With BEEF-vdW, we obtain for InAl3P3As (P3m1) an average volume per atom of 22.9 Å³/atom.
Calculations on BaAgAl (P4/nmm) with HSE06 hybrid DFT yield an average volume per atom of 30.3 Å³/atom.
With PET-OMat-S (machine-learned potential), we obtain for Ta5Nb3Pt4 (I4mm) an average volume per atom of 17.5 Å³/atom.
With DFT (PBEsol), we obtain for Al2O3 (C2/m) an average volume per atom of 9.1 Å³/atom. In the lab, Al2O3 (R-3c) shows a volume of 8.48 Å³/atom (diffraction).
With r2SCAN meta-GGA, we obtain for In3AlSbP3 (Pmm2) an average volume per atom of 26.5 Å³/atom.
Calculations on WMo3SSe7 (P3m1) with rVV10 yield an average volume per atom of 21.0 Å³/atom.
Calculations on LiHfRhPb (F-43m) with PET-OMAD-S (machine-learned potential) yield an average volume per atom of 16.9 Å³/atom.
With optB88-vdW, we obtain for PtIn2 (I4/mcm) an average volume per atom of 21.5 Å³/atom. Experimentally, PtIn2 (Fm-3m) has a volume of 21.48 Å³/atom (diffraction).
Calculations on Ge4RuP4 (P1) with PET-MAD-S 1.6 (machine-learned potential) yield an average volume per atom of 18.3 Å³/atom.
With MACE-MPA-0 (machine-learned potential), we obtain for Zn3PtSn8 (Pm-3m) an average volume per atom of 25.1 Å³/atom.
With r2SCAN meta-GGA, we obtain for Ba2Al3Ge (P-6m2) an average volume per atom of 30.1 Å³/atom.
Calculations on MoFeCoPb (F-43m) with r2SCAN meta-GGA yield an average volume per atom of 14.7 Å³/atom.
With MS0, we obtain for TiMnSb (P4/nmm) an average volume per atom of 17.0 Å³/atom.
With DFT (PBEsol), we obtain for RaAsH (R3m) an average volume per atom of 27.3 Å³/atom.
Calculations on Au2Al (P63/mmc) with PET-OMat-S (machine-learned potential) yield an average volume per atom of 17.7 Å³/atom.
Calculations on MAX-phase Ta2GaC with DFT (PBEsol) yield an average volume per atom of 14.0 Å³/atom.
With PET-OMat-S (machine-learned potential), we obtain for Zn4SSe3 (P3m1) (at 3 GPa) an average volume per atom of 21.7 Å³/atom.
Calculations on ZrPtS2Se2 (Pm) with optB88-vdW yield an average volume per atom of 22.3 Å³/atom.
Calculations on LaAuCu2 (R3m) with DFT (PBEsol) yield an average volume per atom of 19.6 Å³/atom.
Calculations on HgTe (P42/mnm) (+0.5% biaxial strain in the (001) plane) with DFT (PBEsol) yield an average volume per atom of 36.7 Å³/atom. In experiments on unstrained HgTe (F-43m), the volume is 34.01 Å³/atom (diffraction).
With r2SCAN meta-GGA, we obtain for Mg3Se2Te (Imm2) an average volume per atom of 28.6 Å³/atom.
With DFT (PBEsol), we obtain for Cs2RbTlF4 (P2/m) an average volume per atom of 23.9 Å³/atom.
With DFT (PBEsol), we obtain for MgZnHgO3 (P2/m) (uniaxial [001] strain of +1%) an average volume per atom of 11.9 Å³/atom.
Calculations on Ba2IrCu (R3m) (at 2 GPa) with HSE03+SOC yield an average volume per atom of 32.6 Å³/atom.
With r2SCAN meta-GGA, we obtain for MgCdTe2 (P-4m2) (biaxially strained by +1.2% in the (001) plane) an average volume per atom of 34.7 Å³/atom.
With SG4, we obtain for NbWB2 (Pmc21) an average volume per atom of 10.7 Å³/atom.
Calculations on CrB-type CaSi (uniaxial [100] strain of -1%) with DFT (PBEsol) yield an average volume per atom of 22.9 Å³/atom. As measured, unstrained CaSi (Cmcm) has a volume of 24.22 Å³/atom (diffraction).
Calculations on Ba2IrZnN (P4/mmm) with SevenNet-l3i5 (machine-learned potential) yield an average volume per atom of 25.3 Å³/atom.
Calculations on TaPdS2 (R-3m) with r2SCAN meta-GGA yield an average volume per atom of 17.9 Å³/atom.
With vdW-DF-cx, we obtain for AlZn3 (R-3m) an average volume per atom of 15.0 Å³/atom.
With PET-MAD-S 1.6 (machine-learned potential), we obtain for Ta3Al2 (P4/mbm) an average volume per atom of 16.8 Å³/atom.
Calculations on K2Ba2AsP (P-4m2) with PET-OMat-S (machine-learned potential) yield an average volume per atom of 39.2 Å³/atom.